DFT results

According to SevenNet-l3i5 (machine-learned potential), molybdenum mononitride in P6$_3$mc, no. 186 has a wavenumber of the lowest-lying optical phonon at the Brillouin zone centre (negative if imaginary) of 47.56 1/cm. At the SevenNet-0 (machine-learned potential) level, a 2D form of tin diselenide (remark: without LO-TO splitting) shows an ω$_{max}$(Γ) of 189 1/cm. At the r2SCAN meta-GGA level, NbZrCN in P4/mmm shows a θ$_D$ from the mean sound velocity of 718.2 K. At the r2SCAN meta-GGA level, Cd2SSe in Pmn21 (+1.2% shear strain between [100] and [010]) shows a calculated lowest direct bandgap of 1.390 eV. According to r2SCAN meta-GGA, Sn3SiO8 in R-3 has a harmonic mean of the directional hole effective masses of 2.201 m₀. At the PET-MAD-S 1.6 (machine-learned potential) level, AuPt in R-3m, no. 166 shows an atomic volume of 16.3 Å³/atom. At the DFT (PBEsol) level, NbSe$_8$Sn$_3$ in Cmmm, no. 65 (pressure: 1 GPa) (remark: doubtful: the cells may differ in a second way, such as a distortion that only some of them made, so their differences needn't come from the stated change) shows a density of states within about 0.4 eV of the Fermi energy of 0.522 states/eV per atom. At the r2SCAN meta-GGA level, Li$_2$Se$_2$V in P-4m2, no. 115 (P-4m2-type order, 33% pairs of dissimilar atoms) (remark: doubtful: it includes the strain energy of another functional's geometry) shows a total energy with respect to the P-4m2 configuration with 67% unlike-atom pairs of 48.37 meV atom⁻¹. In the lab, unstrained AlCu (C2/m) shows a volume of 14.03 Å³/atom (diffraction). At the PBEsol+D3(BJ)-ATM level, AlCu in P-6m2, no. 187 ((0001) biaxial strain, ε = +1.6%) shows an atomic volume of 13.1 Å³/atom. At the PET-OMAD-S (machine-learned potential) level, Si5Ge3Sn2 in R3m shows a wavenumber of the lowest-lying optical phonon at the Brillouin zone centre (negative if imaginary) of 31.43 1/cm. According to DFT (PBEsol), SeTe$_3$Zn$_4$ in Pmm2, no. 25 has an electron effective mass m* of 0.08 m₀. At the DFT (PBEsol) level, CoO$_5$SrY$_2$ in Immm, no. 71 ((001) biaxial strain, ε = +1.2%) shows a unit-cell parameter a of 3.667 angstrom, a b of 5.695 angstrom, a unit-cell edge length c of 11.21 angstrom, a theoretical density of 5.736 g/cm³, a mean nearest-neighbor separation of 2.176 angstrom and a shortest O nearest-neighbour distance of 1.834 angstrom. According to HSE06@PBE, PbFCl-type CaClF has a calculated lowest direct bandgap of 7.329 eV. Experimentally, GaP0.25As0.75 (alloy, F-43m) has an electron mass of 0.15 m_e (5.7e+18 carriers per cm³, 300 K, n-type, reflectivity and Faraday rotation). According to PW91, As$_3$Ga$_4$P in R3m, no. 160 has an electron effective mass m* of 0.03 m₀. According to DFT-LDA, CaCu5-type lanthanum pentanickel ((0001) biaxial strain, ε = +0.5%) has a total magnetic moment per atom of 0.20 μB/atom. At the r2SCAN meta-GGA level, a 2D form of cadmium chloride (under an in-plane biaxial strain of -1%) shows a calculated lowest direct bandgap of 4.693 eV.